DFT results

YFe2P2 (space group #139)
functional: r2SCAN
density ρ: 6.27 g/cc
atomization energy per atom: 4.94 eV atom⁻¹
D(EF): 0.36 per eV per atom

BaSr2Ag3P3 (space group #193)
functional: r2SCAN
net magnetization: 0.00 Bohr magnetons per atom

Co2(PO4)(OH) (space group Cc)
functional: a study of an altermagnet's splitting in HSE06 (with r2SCAN+U's k-mesh correction)
remark: from a coarse k-mesh
average altermagnetic spin splitting (HSE06): 0.071 eV

SrPb (space group P4/mmm)
functional: PBE
E_f: -0.52 eV atom⁻¹

YTi2O4 (space group Cmcm)
functional: r2SCAN
density ρ: 5.36 g/cc
formation energy with respect to competing phases: 123 meV per atom
atomization energy per atom: 6.77 eV atom⁻¹

α-NaVO3 (space group C2/c)
functional: HSE06
theoretical band gap Eg: 4.87 eV
experimental value: band gap = 3.1 eV (powder, 295 K, diffuse reflectance)

Cd3PI3 (space group #6)
functional: HSE06
theoretical band gap Eg: 2.31 eV

Ba(OH)2·H2O (space group #44)
functional: r2SCAN+rVV10
cell volume per atom: 10.3 Å³/atom